DFT results

Within DFT (PBE), TiSiC2 [P3m1] (+3.6% biaxial strain in the (0001) plane) is found to have a ΔE vs. the undeformed cell of 33.28 meV per atom and a mean in-plane stress (negative in compression) of 11.83 GPa.

Hf2CN [R-3m] was studied in LAK, where its density of states N(E) averaged over approximately E_F ± 0.2 eV equals 0.211 states/eV per atom and its mean Fermi speed equals 9.514 10⁵ m/s.

beta-Si3N4 [P63/m] (started as P63) was studied in DFT (PBE), where its E_form equals -1.2 eV/atom. Experimentally, it has a formation enthalpy of -828 kJ/mol, or -1.226 eV/atom (powder, 298.15 K, fluorine combustion calorimetry).

Within PET-OMat-S (machine-learned potential), TiNbCu4 [Amm2] is found to have a mean atomic volume of 14 Å^3/atom.

AgZn2GaO4 [P2/m] (at 2 GPa) was studied in DFT (PBEsol), where its hole effective mass (harmonic mean over directions) equals 0.587 m_0.

Within optB88-vdW, ordered Sn0.1Ge0.7Si0.2 [R3m] (+1% biaxial strain in the (0001) plane) (remark: doubtful) is found to have a density of states N(E) averaged over approximately E_F ± 0.2 eV of 0.039 states/eV per atom.

pyrochlore-type lanthanum zirconate (+1% uniaxial strain along [111]) was studied in DFT (PBEsol), where its a-axis lattice constant equals 10.76 Å, its ρ equals 6.111 g/cm^3, its average nearest-neighbor distance equals 2.160 Å, its minimum first-shell coordination distance d_min of La equals 2.325 Å, its longest La–neighbour distance in the first coordination sphere equals 2.635 Å and its average Poisson strain equals -0.267 %. Measurements on unstrained La2Zr2O7 (Fd-3m) find a = 10.793 Å (298 K). Measurements on unstrained La2Zr2O7 (pyrochlore, Fd-3m) find a density of 6 g/cm³ (theoretical density from XRD lattice parameter, X-ray diffraction).

Within DFT (PBEsol), ordered AlAs0.875Sb0.125 [Pm] (+1% biaxial strain in the (001) plane) is found to have a ΔE vs. the undeformed cell of 1.693 meV per atom and a mean in-plane stress (negative in compression) of 1.168 GPa.

orthorhombic zinc germanium nitride (+3% biaxial strain in the (001) plane) was studied in revPBE, where its effective mass of electrons equals 0.16 m_0.

Within HSE06@PBE, InB2AlP4 [Amm2] (remark: doubtful: the k-points may have missed a band edge, or a crossing of bands) is found to have a theoretical band gap E_g of 1.1 eV.

Within DFT (PBE), GaAlNSb [Pm] is found to have an E_form of -0.2 eV/atom.

RuCoAl2 [P4/mmm] was studied in DFT-LDA, where its density of states N(E) averaged over approximately E_F ± 0.2 eV equals 0.580 states/eV per atom and its mean Fermi speed equals 4.140 10⁵ m/s.

Within DFT (PBE), MgAu2C2 [P-3m1] is found to have an E_form of 1.2 eV/atom.

Within DFT (PBEsol), AlB2-type zirconium diboride (remark: without LO-TO splitting) is found to have a highest optical phonon frequency at Γ of 787 1/cm.

Sr6V3FeO14 [Amm2] was studied in PBE+U, where its magnetic moment equals 0.3 μ_B/atom.

Within r2SCAN meta-GGA, CsCl-type ScAl (remark: without LO-TO splitting) is found to have a highest optical phonon frequency at Γ of 294 1/cm.

Within GW (G0W0@PBE), wurtzite gallium phosphide [P6_3mc] is found to have a theoretical minimum direct energy gap of 1.863 eV. When GaP (wurtzite, P63mc) is measured, the band gap is 2.13 eV (nanostructure, 4 K).

Within PBE+U, Ba4SrV5O14 [P-3m1] is found to have a magnetic moment of 0.2 μ_B/atom.

Within DFT (PBE), a two-dimensional (2D) nanosheet of Sb4Ga2Se6Te3 (+1% biaxial strain in its plane) (remark: doubtful) is found to have an E_vac − E_VBM of 4.8 eV.

Within DFT (PBEsol), CSi5 [P-6m2] is found to have an E_form of 0.3 eV/atom.

Within DFT (PBE), CsPbSnBr5 [Fmmm] is found to have a mean atomic volume of 37 Å^3/atom.

rocksalt strontium telluride [Fm-3m] (-0.8% biaxial strain in the (001) plane) was studied in PBEsol+SOC, where its theoretical minimum direct energy gap equals 2.031 eV. In the lab, unstrained SrTe (Fm-3m) shows a smallest direct gap of 3.6 eV (optical spectroscopy).

CoSO4 [Cmcm] (+1.2% biaxial strain in the (100) plane) was studied in SevenNet-0 (machine-learned potential), where its ΔE vs. the undeformed cell equals 0.789 meV per atom and its mean in-plane stress (negative in compression) equals 0.921 GPa.

Zn7S4Se3 [R3m] (R3m order with 29% unlike pairs) was studied in r2SCAN meta-GGA, where its a-axis lattice constant equals 3.894 Å, its c equals 66.78 Å, its ρ equals 4.675 g/cm^3 and its average nearest-neighbor distance equals 2.362 Å.